Benchmark for Li13Sn5 (P-3m1)

Volume
- calculated, WC: 17.82 Å³/atom
- calculated, r2SCAN+rVV10: 17.8 Å³/atom
- calculated, r²SCAN: 17.99 Å³/atom
- calculated, DFT-LDA: 16.91 Å³/atom
- calculated, r2SCAN+D3(BJ)-ATM: 17.46 Å³/atom
- calculated, GGA-PBE: 18.08 Å³/atom
- calculated, PET-OMAD-S (machine-learned potential): 17.46 Å³/atom
- calculated, GGA-PBEsol: 17.52 Å³/atom
- calculated, SevenNet-0 (machine-learned potential): 18.09 Å³/atom
- expt.: 18.20 Å³/atom (diffraction)

Lattice constant c
- calculated, r²SCAN: 17.03 Å
- expt.: 17.12 Å (diffraction)

Density
- calculated, GGA-PBE: 3.49 g/cm³
- calculated, r²SCAN: 3.51 g/cm³
- calculated, r2SCAN+rVV10: 3.54 g/cm³
- expt.: 3.46 g/cm³

Lattice constant a
- calculated, r²SCAN: 4.687 Å
- expt.: 4.7 Å (diffraction)